First-principles data

When AgCuIn$_{2}$Se$_{2}$Te$_{2}$ [C2] is calculated with MACE-MPA-0 (machine-learned potential), the volume is 30.1 Å3/atom.

When TiWGe$_{2}$Si$_{2}$ [C2] is calculated with DFT-PBEsol, the minimum optical phonon frequency ω$_{min}$ at the Γ point (imaginary modes negative) is 117.8 1/cm, the electron-phonon coupling parameter is 0.440 and the electron mean free path λ (300 K) is 5.210 nm.

We ran DFT (r2SCAN) on Ba$_{2}$AlTaO$_{6}$ [Fm-3m] (under an applied pressure of 8 GPa) (remark: without LO-TO splitting) and found that its highest phonon wavenumber at q = 0 (without LO–TO splitting) is 826 1/cm.

When RbKZnSn [P2$_{1}$/m] (biaxial ε$_{∥}$ = +2.4%, (001) plane) is calculated with hybrid DFT (HSE06) (remark: without LO-TO splitting), the highest phonon wavenumber at q = 0 (without LO–TO splitting) is 228 1/cm.

When ordered SrSi$_{0.5}$Ge$_{0.5}$O$_{3}$ [Fm-3m] is calculated with DFT (LDA), the calculated energy gap is 1.28 eV.

We ran DFT (r2SCAN) on SrCa$_{2}$PbTe$_{4}$ [P2/m] and found that its lattice constant a is 7.963 Å, its unit cell dimension b is 4.599 Å, its c lattice constant is 7.994 Å, its density is 5.325 g/cc, its mean distance to the closest neighbouring atom is 3.227 Å and its β angle of the conventional unit cell is 109.4 degrees.

We ran HSE03 on CuNiO$_{2}$ [C2/m] (remark: doubtful: it relaxed to a cell whose proportions differ from the given one's by over 8%) and found that its volume is 10.4 Å3/atom.

When Ti$_{6}$N [P-31m] (biaxial ε$_{∥}$ = +0.5%, (0001) plane) is calculated with DFT-PBEsol, the volume is 15.0 Å3/atom.

When CuIn$_{3}$Sb$_{2}$Te$_{2}$ [P-4m2] (-1% axial strain in the [100] direction) is calculated with HISS, the calculated energy gap is 0.89 eV.

When SrSnF$_{6}$ [P312] is calculated with DFT-PBEsol, the low-frequency dielectric constant is 5.9.

We ran hybrid DFT (HSE06) on ordered Cd$_{0.8}$Zn$_{0.2}$Se$_{0.2}$Te$_{0.8}$ [I-4m2] (biaxial ε$_{∥}$ = -1.5%, (001) plane) and found that its calculated energy gap is 1.45 eV.

We ran r²SCAN+D3(BJ) on TiPtS$_{2}$Se$_{2}$ [P-3m1] (under an applied pressure of 6 GPa) (remark: without LO-TO splitting) and found that its highest phonon wavenumber at q = 0 (without LO–TO splitting) is 364 1/cm.

When YCrF$_{6}$ [R-3] (biaxial ε$_{∥}$ = -1.5%, (0001) plane) is calculated with DFT-PBEsol (remark: without LO-TO splitting), the highest phonon wavenumber at q = 0 (without LO–TO splitting) is 635 1/cm.

We ran HSEsol+SOC on ordered LaIn$_{0.75}$Ga$_{0.25}$ [R-3m] and found that its average DOS within approximately ±0.2 eV of the Fermi level is 0.350 states/eV per atom.

We ran DFT (LDA) on rutile PbO$_{2}$ and found that its volume is 13.8 Å3/atom. Experimentally, it has a volume of 13.88 Å³/atom (diffraction).

We ran DFT (r2SCAN) on Ag$_{2}$Pt$_{5}$ [I4/mmm] (at the lattice parameters of Ag$_{2}$Ru$_{5}$) and found that its average DOS within approximately ±0.2 eV of the Fermi level is 1.069 states/eV per atom.

When MoSi$_{3}$C$_{4}$ [Cm] is calculated with r²SCAN+D3(BJ)-ATM, the volume is 11.0 Å3/atom.

When W$_{4}$Rh [I4/mmm] is calculated with DFT-PBEsol, the second-order elastic constant C$_{33}$ is 360.6 GPa, the second-order elastic constant C$_{44}$ is 119.6 GPa, the direction-averaged ω$_{p}$ is 5.229 eV, the ħω_p,ab is 5.393 eV, the Drude ħω_p (c-axis component) is 4.886 eV and the direction-averaged resistivity scaling figure of merit (ρ$_{0λ}$) is 7.347 10⁻¹⁶ Ω m².

We ran MACE-MPA-0 (machine-learned potential) on black orthorhombic CsPbI$_{3}$ (biaxial ε$_{∥}$ = +0.5%, (001) plane) and found that its energy relative to the unstrained structure is 0.125 meV per atom and its average in-plane normal stress (+ tensile, − compressive) is 0.082 GPa.

When wurtzite GaP [P63mc] (-1.5% biaxial strain in the (10-10) plane) is calculated with DFT (r2SCAN), the c lattice constant is 6.241 Å, the density is 4.221 g/cc, the mean distance to the closest neighbouring atom is 2.340 Å, the shortest center-to-vertex distance in the Ga coordination polyhedron is 2.340 Å, the maximum first-shell Ga–neighbour separation r$_{max}$ is 2.352 Å and the relative change in the (10-10) interplanar spacing is 0.810 %. As measured, GaP (P63mc) has a = 3.839, c = 6.34 Å (nanostructure, powder X-ray diffraction). As measured, unstrained GaP (F-43m) has a density of 4.13 g/cm³ (theoretical density).

When PbSnTe$_{2}$ [R3m] is calculated with hybrid DFT (HSE06) (remark: without LO-TO splitting), the highest phonon wavenumber at q = 0 (without LO–TO splitting) is 139 1/cm. Experimentally, Pb0.5Sn0.5Te (alloy, cubic rocksalt, Fm-3m) has a highest zone-centre phonon of 41.13 cm⁻¹ (300 K, inelastic neutron scattering).

We ran HSE06+D3(BJ) on TiSe$_{2}$ [R3m] (remark: without LO-TO splitting) and found that its highest phonon wavenumber at q = 0 (without LO–TO splitting) is 342 1/cm.

When BeZnSi$_{2}$Sb$_{4}$ [I-4] is calculated with DFT-PBEsol (remark: doubtful), the low-frequency dielectric constant is 15.9.

When SrGeNb2O8 [C2/m] (-1% biaxial strain in the (001) plane) is calculated with DFT-PBEsol, the volume is 14.8 Å3/atom.

We ran DFT-PBEsol on ScTiP2 [R-3m] (at 20 GPa) (remark: without LO-TO splitting) and found that its highest phonon wavenumber at q = 0 (without LO–TO splitting) is 463 1/cm.

When ordered Hf$_{0.5}$Ti$_{0.5}$O$_{2}$ [I4$_{1}$md] is calculated with DFT-PBEsol, the volume is 11.4 Å3/atom.

We ran MACE-MPA-0 (machine-learned potential) on BaLaNO [R3m] and found that its G$_{VRH}$ is 41.69 GPa, its isotropic Young's modulus in the Voigt–Reuss–Hill (VRH) scheme is 107.5 GPa, its second-order elastic constant C$_{11}$ is 148.9 GPa, its second-order elastic constant C$_{12}$ is 54.88 GPa, its second-order elastic constant C$_{13}$ is 49.29 GPa and its second-order elastic constant C$_{33}$ is 158.5 GPa.

When Ba$_{2}$CuNiGe$_{6}$ [Amm2] (under an applied pressure of 8 GPa) is calculated with DFT (r2SCAN) (remark: without LO-TO splitting), the highest phonon wavenumber at q = 0 (without LO–TO splitting) is 243 1/cm.

We ran DFT-PBEsol on FeTe [P6$_{3}$/mmc] (at the lattice parameters of PdTe) and found that its average DOS within approximately ±0.2 eV of the Fermi level is 1.553 states/eV per atom, its average band velocity magnitude at E$_{F}$ is 2.178 10⁵ m/s, its degree of spin polarisation around E$_{F}$ is -62.73 % and its largest single-site spin moment (m$_{max}$) is 2.532 Bohr magnetons. In experiments on unstrained FeTe (P4/nmm), the ordered moment is 2 μB (for Fe).

When Rb$_{2}$MgSiSe$_{4}$ [I-42m] is calculated with DFT (r2SCAN), the minimum optical phonon frequency ω$_{min}$ at the Γ point (imaginary modes negative) is 54.34 1/cm.

We ran optB88-vdW on HfTi$_{2}$IrAu$_{2}$Al$_{3}$ [Amm2] and found that its calculated energy gap is 0.00 eV.

We ran DFT (r2SCAN) on ordered Sn$_{0.25}$Si$_{0.25}$Ge$_{0.5}$ [Pm] and found that its density is 4.850 g/cc, its mean distance to the closest neighbouring atom is 2.455 Å, its lattice constant a is 7.157 Å, its unit cell dimension b is 4.132 Å, its c lattice constant is 7.170 Å and its β angle of the conventional unit cell is 109.4 degrees.